Computed values

RbNa2 (P-3m1) / MACE-MPA-0 (machine-learned potential) (remark: doubtful: the cell and its end members may not have kept one structure) / ΔE_mix vs. Im-3m Rb and Im-3m Na 48.35 meV atom⁻¹
ordered In0.5Ga0.5N (R3m), +0.5% uniaxial strain along [0001] / GFN1-xTB (tight binding) / strain energy per atom 0.120 meV atom⁻¹ / tension-positive uniaxial stress 0.553 GPa
θ-TaN (P-6m2), +4.5% uniaxial strain along [0001] / r2SCAN+SOC / density of states N(E) averaged over approximately EF ± 0.2 eV 0.019 states/eV per atom / strain energy per atom 51.26 meV atom⁻¹ / tension-positive uniaxial stress 33.10 GPa
rhombohedral barium titanate, -1.5% uniaxial strain along [0001] / DFT-LDA / electron band mass 0.74 m_0 [observed: unstrained BaTiO3 (P4mm): electron mass 6.5 m_e]
TaVCN (P-6m2) / DFT-LDA / density of states N(E) averaged over approximately EF ± 0.2 eV 0.463 states/eV per atom / avg. Fermi velocity vF 4.856 10⁵ m/s
cubic gallium arsenide, +4.5% biaxial strain in the (001) plane, other dimensions held / mBJ / calculated Eg^dir 0.714 eV [observed: unstrained GaAs (sphalerite, F-43m): band gap 1.43 eV (at Γ)]
Ru2Pt (P-3m1) / rev-vdW-DF2 / density of states N(E) averaged over approximately EF ± 0.2 eV 1.056 states/eV per atom / avg. Fermi velocity vF 5.125 10⁵ m/s / Drude plasma energy ħω_p averaged over directions 7.963 eV / unscreened plasma energy in the basal plane 8.748 eV / Drude plasma energy ħω_p along the c axis 6.098 eV / directionally averaged resistivity–mean free path product 4.720 10⁻¹⁶ Ω m²
Mg2NiAgSb2 (P-4m2) / TPSS / calculated electronic band gap 0.00 eV
zinc blende ZnSe, +2% uniaxial strain along [111] / GW (G₀W₀@PBE) / calculated Eg^dir 2.269 eV [observed: unstrained ZnSe (F-43m): band gap 2.69 eV]
zinc blende aluminum phosphide / r2SCAN+D4 / atomic volume 20.3 Å³ per atom
gamma-magnesium silver antimonide, at 3 GPa / DFT-LDA / density of states N(E) averaged over approximately EF ± 0.2 eV 0.149 states/eV per atom
LaPd2 (P6/mmm) / PW91 / density of states N(E) averaged over approximately EF ± 0.2 eV 0.600 states/eV per atom / avg. Fermi velocity vF 4.293 10⁵ m/s
B2 CoGa / GGA-PBEsol (remark: without LO-TO splitting) / highest-frequency Γ mode without LO–TO splitting 245 1/cm
zinc-blende AlAs (F-43m), -0.5% uniaxial strain along [111] / GGA-PBEsol / K0 73 GPa [observed: unstrained AlAs (F-43m): bulk modulus 74 GPa (X-ray diffraction in a diamond anvil cell)]
Zn2SSe (P-4m2), +4.5% biaxial strain in the (001) plane / GGA-PBEsol (remark: without LO-TO splitting) / highest-frequency Γ mode without LO–TO splitting 272 1/cm
Cu2PdH2 (I4/mmm) / AM05 / density of states N(E) averaged over approximately EF ± 0.2 eV 0.247 states/eV per atom